* HfZrTi2O8 [P1]: MACE-MPA-0+D3(BJ) (machine-learned potential) enthalpy of formation -3.41 eV/atom
* TiWAsP [Imm2, no. 44]: PBEsol enthalpy of formation -0.71 eV/atom
* ZnHgB4C2Si2 [Pm, no. 6]: AM05 (remark: doubtful: it includes the strain energy of another functional's geometry) enthalpy of formation 0.43 eV/atom
* CoNiSi4 [P4/mmm, no. 123]: PBE (remark: doubtful: it includes the strain energy of another functional's geometry) enthalpy of formation -0.43 eV/atom
* SnGeBi2Sb2Se8, atomically thin sheet: r²SCAN (remark: doubtful: it includes the strain energy of another functional's geometry) enthalpy of formation -0.29 eV/atom
* Li4AgCuSb2 [R3m, no. 160]: SevenNet-l3i5 (machine-learned potential) enthalpy of formation -0.43 eV/atom
* rutile vanadium dioxide: PBE (remark: doubtful: it includes the strain energy of another functional's geometry) enthalpy of formation -2.34 eV/atom [expt.: formation enthalpy = -713 kJ/mol (tetragonal)]
* BiTaSe4 [Cm, no. 8]: LDA (remark: doubtful: it includes the strain energy of another functional's geometry) enthalpy of formation -0.41 eV/atom
* Nb3Cd [Pm-3n, no. 223]: LDA enthalpy of formation 0.13 eV/atom
* MoReS3Se [Pm, no. 6]: rev-vdW-DF2 (remark: doubtful: it includes the strain energy of another functional's geometry) enthalpy of formation -0.64 eV/atom
* Fe2P-type Pt2Ge [P-62m]: BLYP (remark: doubtful: it includes the strain energy of another functional's geometry) enthalpy of formation -0.15 eV/atom
* BiVO4 [P4/nbm]: r²SCAN enthalpy of formation -2.06 eV/atom
* BiSbSeTe2 [R3m], sheet, 1 layer: PBE+D3 (remark: doubtful: it includes the strain energy of another functional's geometry) enthalpy of formation -0.17 eV/atom
* Ge2Hf3SiN8 [Pm]: PBEsol (remark: doubtful) enthalpy of formation -0.90 eV/atom
* beta-quartz GeO2 [P6222]: revPBE enthalpy of formation -1.39 eV/atom [expt.: GeO2 (phase not stated): formation enthalpy = -536.8 kJ/mol (298 K)]
* Fe3Ni2 [R-3m]: r²SCAN (remark: doubtful: it includes the strain energy of another functional's geometry) enthalpy of formation 0.00 eV/atom
* MgCo6Ge6 [P6/mmm, no. 191]: r²SCAN enthalpy of formation -0.10 eV/atom
* sodium tantalate [R3c, no. 161]: PBE enthalpy of formation -2.79 eV/atom [expt.: NaTaO3 (orthorhombic perovskite, Pnma): formation enthalpy = -1378 kJ/mol (powder, 298 K, oxide melt solution calorimetry with thermochemical cycle)]
* EuAl3Ga [I4mm, no. 107]: PBE enthalpy of formation -0.37 eV/atom
* Ti4NbN5 [Immm, no. 71]: PBEsol enthalpy of formation -1.82 eV/atom
* AuZnP3 [C2/m]: PBEsol enthalpy of formation -0.04 eV/atom
* Fe5Ni2 [C2/m, no. 12]: PBEsol enthalpy of formation 0.07 eV/atom
* Ti2MoWGe4Si4 [C2]: r²SCAN enthalpy of formation -0.26 eV/atom
* HgZn3Te2Se2 [Cm, no. 8]: PET-MAD-S 1.6 (machine-learned potential) enthalpy of formation -0.56 eV/atom